Calculated properties

ordered Sn<sub>0.125</sub>Si<sub>0.875</sub> [P3m1]
functional: r²SCAN
calculated band gap: 0.00 eV

Zr<sub>2</sub>BiSb [R3m], -1.5% uniaxial strain along [0001]
functional: HSE
calculated band gap: 0.00 eV

Ba<sub>2</sub>HgO<sub>2</sub>Br<sub>2</sub> [C2/m], +1.2% uniaxial strain along [001]
functional: r2SCAN+D4
static dielectric constant: 9.6

TiIr<sub>5</sub>P [P4/mmm]
functional: TPSS
density of states within about 0.2 eV of the Fermi level: 0.489 states/eV per atom

2H-NbSe2 [P63/mmc]
functional: vdW-DF-cx
volume: 22.4 Å³ per atom
expt.: volume 21.44 Å³/atom (diffraction)

GaBP<sub>2</sub> [P3m1], -1% uniaxial strain along [1-100]
functional: PET-OMAD-S (machine-learned potential)
volume: 15.4 Å³ per atom

MgHfPtZn [F-43m], +1.5% biaxial strain in the (001) plane, other dimensions held
functional: GGA-PBEsol
lowest optical phonon at the zone centre (negative if imaginary): 87.49 cm⁻¹

YSc<sub>6</sub>GaN<sub>8</sub> [Cmmm]
functional: PET-MAD-S 1.6 (machine-learned potential)
remark: without LO-TO splitting
highest zone-center phonon frequency: 640 cm⁻¹

KAlSe2 [I-42d]
functional: MN15-L
calculated smallest direct gap: 3.620 eV

IrPSe [P2<sub>1</sub>3]
functional: GGA-PBEsol
remark: without LO-TO splitting
highest zone-center phonon frequency: 423 cm⁻¹

2H-BaNiO3 [P63/mmc], -3% uniaxial strain along [0001]
functional: GGA-PBEsol
lowest optical phonon at the zone centre (negative if imaginary): 45.71 cm⁻¹

CaMg<sub>2</sub>P<sub>2</sub> [P-3m1]
functional: r²SCAN
formation energy: -1.14 eV per atom

Zr<sub>2</sub>Pt<sub>2</sub>GaSb [I-42d], +0.8% uniaxial strain along [110]
functional: HSE
calculated band gap: 1.37 eV

LiHgBiF<sub>6</sub> [P3]
functional: GGA-PBEsol
static dielectric constant: 29.0

cadmium cyanamide [R-3m]
functional: PET-OMat-S (machine-learned potential)
volume: 13.7 Å³ per atom
expt.: volume 13.10 Å³/atom (diffraction)

TiNbP<sub>2</sub> [P-3m1]
functional: r²SCAN
resistivity times mean free path, ρλ (along c): 8.911 10⁻¹⁶ Ω m²

TiV [Pm-3m]
functional: MACE-MPA-0 (machine-learned potential)
remark: not the ground state; without LO-TO splitting
highest zone-center phonon frequency: 116 cm⁻¹

MnFe2Si3 [Cmmm], on the lattice of MnFe2Ge3
functional: MS1
net magnetic moment: 0.86 μB per atom

brookite TiO2 [Pbca], +1.6% uniaxial strain along [001], other dimensions held
functional: r²SCAN
mean distance to the nearest neighbour: 1.881 Å
shortest distance from O to its first shell of neighbours: 1.860 Å
longest distance from O to its first shell of neighbours: 2.092 Å

Sr<sub>2</sub>Zn<sub>2</sub>GeSn [P-6m2]
functional: PET-OMat-S (machine-learned potential)
remark: without LO-TO splitting
highest zone-center phonon frequency: 202 cm⁻¹

Li<sub>2</sub>ZrI<sub>6</sub> [R-3]
functional: r2SCAN+rVV10+SOC
formation energy: -1.48 eV per atom

Ir<sub>2</sub>NiPt<sub>2</sub> [R-3m]
functional: r2SCAN+rVV10
density of states within about 0.2 eV of the Fermi level: 0.946 states/eV per atom
spin polarisation near the Fermi level: -9.82 %
largest spin moment on one atom: 1.051 μB

vanadium pentoxide [P-1], -2% uniaxial strain along [100]
functional: rVV10
remark: without LO-TO splitting
highest zone-center phonon frequency: 963 cm⁻¹
expt.: unstrained V2O5 (Pmmn): highest zone-centre phonon 992 cm⁻¹ (Raman spectroscopy)

Mo<sub>3</sub>Ru [P2/m]
functional: GGA-PBEsol
density of states within about 0.2 eV of the Fermi level: 0.975 states/eV per atom
mean Fermi velocity: 4.306 10⁵ m/s